## cubic cadmium sulphide [F-43m]
PET-MAD-S 1.6 (machine-learned potential) results
mean atomic volume: 25.4 Å³ per atom
measured: volume 24.81 Å³/atom (diffraction)